compound, symmetry, case, theory, calculated band gap [eV], experiment
Bi2TeSeS, C2/m, -, PBEsol0, 1.04, -
tetragonal Sr2Ca2Sb2S, "I4/mmm, No. 139", -, r2SCAN meta-GGA, 1.17, -
cubic Sr3NiO4, "Pm-3m, No. 221", at the lattice parameters of Sr3PbO4, HSE06 hybrid DFT, 2.03, -
tetragonal Mn2IrRh2PtAl2, "I-4, No. 82", -, HSEsol, 0.00, -
Pb2TeSe6, P-31m, -, rev-vdW-DF2, 0.00, -
trigonal VTaSiC3, "P3m1, No. 156", -, HSE12s, 0.00, -
monoclinic TaNbC2, "P2/m, No. 10", P2/m ordering, WC, 0.00, -
tetragonal IrTi7, "I4/mmm, No. 139", -, r2SCAN meta-GGA, 0.00, -
cubic ZrFe2Ge, "Fm-3m, No. 225", -, HSE06 hybrid DFT, 1.84, -
orthorhombic C8H4Cr2Te8P2, "Cmce, No. 64", -, rVV10, 0.34, -
monoclinic Al3P2As, "C2/c, No. 15", -, HSE06 hybrid DFT, 0.00, -
orthorhombic InB3N4, "Amm2, No. 38", -0.75% (010) biaxial strain, DFT (PBEsol), 0.73, -
rhombohedral Sc6UO12, "R-3, No. 148", -, HSE06 hybrid DFT, 3.96, -
tetragonal RuFe2ZnC, "P4/mmm, No. 123", under 5 GPa, LDA+SOC, 0.00, -
tetragonal MgAl2Se2S2, "P-4, No. 81", -, SCAN0, 4.93, -
chalcopyrite magnesium silicon arsenide, "I-42d, No. 122", +2.25% [100]/[001] shear strain, PBEsol+D3(BJ), 0.92, unstrained MgSiAs2 (I-42d): band gap 1.83 eV
rhombohedral Al6C3N2, "R-3m, No. 166", under 6 GPa, HSE06 hybrid DFT, 0.20, -
Pb4SbAsBr2, I-4m2, +4.5% biaxial strain in the (001) plane, revTPSS, 0.00, -
tetragonal mercury(I) iodide, "I4/mmm, No. 139", under 0.5 GPa, GW (G₀W₀@r2SCAN), 2.72, "HgI (I4/mmm): band gap 2.37 eV (at 300 K, by optical absorption, on a single crystal)"
ilmenite-type ZnSiO3, R-3, +2% biaxial strain in the (10-10) plane, PBEsol+D3, 3.60, -
monoclinic C2H9N4O4P, "Cc, No. 9", -, HSE06+D3, 6.59, -
monoclinic Ge2Sn7C3, "Cm, No. 8", -, N12, 0.00, -
NpS, Pm-3m, -, HSE06 hybrid DFT, 0.00, -
trigonal KCdCrBr6, "P312, No. 149", -0.5% (0001) biaxial strain, DD-PBE0, 4.12, -
trigonal Ga3Se2S, "P3m1, No. 156", "(0001) in-plane biaxial strain of +1.5%, no out-of-plane cell relaxation", HSE06+D3, 1.66, -
FeB2, P6/mmm, -, AM05, 0.00, -
SrMg4O5, C2/m, +3% biaxial strain in the (001) plane, HSE06 hybrid DFT, 5.00, -
trigonal Pb3Ag2Zn2P4, "P-3m1, No. 164", -, HSE06 hybrid DFT, 0.00, -
NiAs-type aluminium phosphide, "P63/mmc, No. 194", -0.75% (11-20) biaxial strain, WC, 0.00, unstrained AlP (phase not stated): band gap 2.5 eV (at 0 or 4 K)
KLiZnO2, C2/m, -, PBEsol+D3, 2.35, -
hexagonal Hf3Pd2Al3, "P-62m, No. 189", under uniaxial strain of -3% in the [1-100] direction, DFT (PBEsol), 0.00, -
trigonal Ta3V2CN4, "P3m1, No. 156", -, SG4, 0.00, -